First-principles data

Formula & Symmetry & System & Theory & Remark & Computed E$_g$ [eV] & measured \\
\hline
monoclinic Mg$_8$Au$_2$Cu$_4$AlGa & P2/m, No. 10 & - & HISS & - & 0.00 & - \\
SnNb2O6 & C2/c & - & r²SCAN & - & 1.93 & band gap 2.4 eV \\
tetragonal BeZnCuGaS$_4$ & I$\bar{4}$, No. 82 & - & HSE06 & - & 3.30 & - \\
tetragonal Pt$_5$NiCu$_4$ & P4/mmm, No. 123 & (110) surface, thickness t = 5.8 Å & HSE06 & - & 0.00 & - \\
monoclinic HgZn$_3$S$_2$Te$_2$ & Cm, No. 8 & - & HSE06 & - & 0.20 & - \\
Li6TaNbO8 & P-1 & - & r²SCAN & doubtful: the pseudopotential, basis or grid may have caused an error & 2.78 & - \\
orthorhombic HfNb$_2$Ge & Cmcm, No. 63 & (001) surface, thickness t = 6.1 Å & PBEsol & - & 0.00 & - \\
alpha-caesium perrhenate & - & (001) surface, thickness t = 14.7 Å & HSE06@PBE & - & 5.84 & - \\
trigonal Li$_2$TiN$_2$ & P$\bar{3}$m1, No. 164 & - & GW (G0W0@r2SCAN) & - & 1.84 & - \\
orthorhombic Mg$_2$NiGa$_3$ & Cmcm, No. 63 & (010) surface, thickness t = 4.2 Å & HSE12 & - & 0.00 & - \\
RuPdO$_4$ & - & film with its surfaces parallel to the (010) planes, ~10 Å thick ({110} of the parent tetragonal lattice) & r²SCAN & - & 0.00 & - \\
BaCoF6 & R-3m & (11-20) surface, 3.6 Å film & PBEsol & doubtful: the gap is so narrow that the bands may be crossed or inverted & 0.05 & - \\
wurtzite-derived Mg2SbN3 & Cmc21 & (110) surface, 15.4 Å film & PBEsol+D3(BJ) & - & 1.35 & - \\
monoclinic TiMo$_2$NbTe$_4$Se$_4$ & Pm, No. 6 & - & r2SCAN+rVV10 & - & 0.00 & - \\
cubic Ra$_2$PbTeO$_6$ & Fm$\bar{3}$m, No. 225 & (110) surface, thickness t = 12.3 Å & PBEsol & doubtful: the cell isn't fully relaxed & 1.72 & - \\
tetragonal K$_2$TlVSe$_4$ & I$\bar{4}$2m, No. 121 & (001) surface, thickness t = 7.6 Å & HSE06 & - & 2.44 & - \\